## hexagonal MoSSe (P-6m2)
rev-vdW-DF2 results
remark: without LO-TO splitting
highest phonon wavenumber at q = 0 (without LO–TO splitting): 452 cm^-1
experiment: MoSSe (Janus 2H-type monolayer, P3m1): highest zone-centre phonon 444 cm⁻¹ (monolayer, 10 K, Raman)

## NiSi2 (Fm-3m)
DFT-PBE results
lowest zone-center optical phonon frequency (negative if imaginary): 296.8 cm^-1

## cubic indium carbide (InC) (Fm-3m)
MACE-MPA-0 (machine-learned potential) results
vL (polycrystal): 4.528 km s⁻¹
shear sound speed (polycrystalline): 2.262 km s⁻¹
Debye temperature derived from elastic moduli: 310.3 K

## CdGeS2 (I4/mcm)
LAK results
near-Fermi-level density of states (DOS, window half-width ≈ 0.4 eV): 0.249 states/eV per atom

## hcp Ag, -1.2% biaxial strain in the (0001) plane
PBE+D3(BJ) results
volume: 17 Å³ per atom
experiment: unstrained Ag (P63/mmc): volume 17.81 Å³/atom (diffraction)

## tetragonal hafnium tin sulfide (Hf3SnS8) (I-42m)
SevenNet-l3i5 (machine-learned potential) results
volume: 21 Å³ per atom

## orthorhombic iridium nickel germanide (IrNiGe) (Pmn2_1)
optB88-vdW results
near-Fermi-level density of states (DOS, window half-width ≈ 0.4 eV): 0.613 states/eV per atom

## cubic rubidium scandium iodide (Rb3ScI6) (Fm-3m)
DFT-PBE results
ρ_calc: 3.426 g/cm^3
mean nearest-neighbour distance: 3.272 Å
a-axis length: 12.72 Å
average distance from the Rb site to its first coordination shell: 4.301 Å

## rhombohedral titanium nickel silicide (TiNiSi4) (R-3m)
DFT-PBE results
enthalpy of formation: -0.3 eV atom⁻¹

## HfSnO4 (Pmma)
DFT (r2SCAN) results
average electron effective mass: 0.76 m_e

## cubic strontium zirconium tin oxide (Sr2ZrSnO6) (Fm-3m)
DFT-PBEsol results
enthalpy of formation: -2.9 eV atom⁻¹

## trigonal intermetallic Ag2CoAl (P3m1), at 2.5 GPa
DFT-PBEsol results
volume: 14 Å³ per atom

## tetragonal La4AgHgCu2Sb8 (I-42m), -1% uniaxial strain along [001]
DFT-PBE results
stress along the uniaxial loading direction (positive for tension): -0.613 GPa

## hexagonal iron germanide (Fe3Ge2) (P-6m2)
DFT (r2SCAN) results
remark: doubtful
bulk modulus B0: 138 GPa

## tetragonal tungsten selenide (WSe3) (P4/mbm), -1.5% biaxial strain in the (001) plane
PBE+D3(BJ) results
out-of-plane strain ε⊥ for the (001) orientation: 0.621 %

## cuprite Cu2O
SevenNet-l3i5 (machine-learned potential) results
lowest zone-center optical phonon frequency (negative if imaginary): 55.04 cm^-1